With GFN1-xTB (tight binding), we obtain for As2 B5 P2 Sb1 (R3m, no. 160) a calculated widest gap near the Fermi level of 0.934 eV and a calculated gap between filled and empty levels of 0.934 eV. Calculations on P at the As position (P_As) in ordered In₀.₂₅Al₀.₇₅As₀.₂₅Sb₀.₇₅ (P1, no. 1) (1 in 4) with DSH yield a calculated widest gap near the Fermi level of 0.980 eV and a calculated gap between filled and empty levels of 0.980 eV. Calculations on monoclinic ZnWO₄ with RS-DDH yield a calculated widest gap near the Fermi level of 4.775 eV and a calculated gap between filled and empty levels of 4.775 eV. Calculations on a neutral O interstitial in CsMnO6At (P312) (27-atom cell) with BEEF-vdW (remark: doubtful) yield a calculated widest gap near the Fermi level of 0.563 eV and a calculated gap between filled and empty levels of 0.054 eV. With LC-ωPBE, we obtain for Ca6 O1 Si2 (P2₁/c, no. 14) a calculated widest gap near the Fermi level of 4.981 eV and a calculated gap between filled and empty levels of 4.981 eV. Calculations on As at the Se position (As_Se) (site 4 of 6) in O1 Se3 Te1 (P1, no. 1) (1 in 18) with TM yield a calculated widest gap near the Fermi level of 1.214 eV and a calculated gap between filled and empty levels of 0.000 eV. Measurements on undoped ZnS0.5Te0.5 (alloy) find a band gap of 2.36 eV. Calculations on Sb at the S position (Sb_S) (site 1 of 2) in ordered ZnS₀.₅Te₀.₅ (R3m, no. 160) (1 in 8) with hybrid DFT (HSE06) yield a calculated widest gap near the Fermi level of 1.375 eV and a calculated gap between filled and empty levels of 0.000 eV. With DFT (PBEsol), we obtain for a neutral H interstitial in MgZrGe2O7 (C2) (33-atom cell) (remark: doubtful) a calculated widest gap near the Fermi level of 1.303 eV. With hybrid DFT (HSE06), we obtain for Bi2 O2 Se1 (I4/mmm, no. 139) a calculated widest gap near the Fermi level of 1.138 eV and a calculated gap between filled and empty levels of 1.138 eV. With hybrid DFT (HSE06), we obtain for Ga at the Ge position (Ga_Ge) (next to 1 S) in ordered GeS₀.₅Te₀.₅ (Pmc2₁, no. 26) (1 in 16) a calculated widest gap near the Fermi level of 0.442 eV and a calculated gap between filled and empty levels of 0.000 eV. In experiments on ZnO2 (Pa-3), the band gap is 4.6 eV (nanostructure, optical absorption). Calculations on As at the Zn position (As_Zn) in cubic ZnO₂ (1 in 16) with DFT (r2SCAN) yield a calculated widest gap near the Fermi level of 1.883 eV and a calculated gap between filled and empty levels of 0.000 eV. With DFT (r2SCAN), we obtain for Ta at the Zr position (Ta_Zr) in La2 O6 Sr1 Zr1 (R3, no. 146) (1 in 4) a calculated widest gap near the Fermi level of 3.953 eV and a calculated gap between filled and empty levels of 0.717 eV. With hybrid DFT (HSE06), we obtain for P substituting for Te (site 2 of 2) in Ba4SeTe3 (Pmmm) (1 in 12) (remark: doubtful) a calculated widest gap near the Fermi level of 1.158 eV. Calculations on Mo substituting for Si in BaSiP2O8 (C2/m) (1 in 4) with r2SCAN+rVV10 yield a calculated widest gap near the Fermi level of 1.770 eV and a calculated gap between filled and empty levels of 0.598 eV. With hybrid DFT (HSE06), we obtain for Br at the Se position (Br_Se) (next to 4 Zn) in Hg1 S1 Se2 Zn2 (Imm2, no. 44) (1 in 10) a calculated widest gap near the Fermi level of 1.279 eV and a calculated gap between filled and empty levels of 0.000 eV. Calculations on Cl6 K2 Li1 Sc1 (I4/m, no. 87) with RS-DDH yield a calculated widest gap near the Fermi level of 7.077 eV and a calculated gap between filled and empty levels of 7.077 eV. As measured, undoped Mg2SiO4 (forsterite, Pnma) has an optical gap of 7.5 eV (single crystal, onset of absorption, possibly excitonic, band gap may be higher, optical transmission). With hybrid DFT (HSE06), we obtain for As at the O position (As_O) in ringwoodite (Mg₂SiO₄) (1 in 16) (remark: doubtful) a calculated widest gap near the Fermi level of 1.304 eV. With RS-DDH, we obtain for Se at the Te position (Se_Te) (next to 2 Hg and 2 Zn) in ordered Cd₀.₂₅Hg₀.₂₅Zn₀.₅Te (P4̄m2, no. 115) (6.25% Se) a calculated widest gap near the Fermi level of 1.099 eV and a calculated gap between filled and empty levels of 1.099 eV. As measured, undoped ZnGeP2 (I-42d) has a band gap of 2.0 eV (single crystal, absorption edge and electroreflectance). Calculations on Mo at the Zn position (Mo_Zn) in chalcopyrite ZnGeP₂ (I4̄2d, no. 122) (1 in 8) with GLLB-SC yield a calculated widest gap near the Fermi level of 0.695 eV and a calculated gap between filled and empty levels of 0.695 eV. Measurements on undoped Se2 Si1 (phase not stated) find a band gap of 2.4 eV. Calculations on Sn at the Si position (Sn_Si) in Se2 Si1 (Ibam, no. 72) (6.25% Sn) with HSE06+D3 yield a calculated widest gap near the Fermi level of 2.708 eV and a calculated gap between filled and empty levels of 2.708 eV. With GLLB-SC, we obtain for O8 P2 W1 (C2/m, no. 12) a calculated widest gap near the Fermi level of 4.329 eV and a calculated gap between filled and empty levels of 4.329 eV. Experimentally, undoped CdTe (sphalerite, F-43m) has a band gap of 1.5 eV (at Γ). Calculations on Sn substituting for Cd in zinc-blende CdTe (F-43m) (1 in 16) with DFT (PBEsol) yield a calculated widest gap near the Fermi level of 0.485 eV and a calculated gap between filled and empty levels of 0.485 eV. Calculations on I at the S position (I_S) (site 1 of 3) in ordered SnS₁.₅Se₀.₅ (P3m1, no. 156) (1 in 12) with r2SCAN+D3(BJ) yield a calculated widest gap near the Fermi level of 0.871 eV and a calculated gap between filled and empty levels of 0.000 eV. Calculations on Ba3 O7 Sr4 (Immm, no. 71) with hybrid DFT (HSE06) yield a calculated widest gap near the Fermi level of 3.844 eV and a calculated gap between filled and empty levels of 3.844 eV.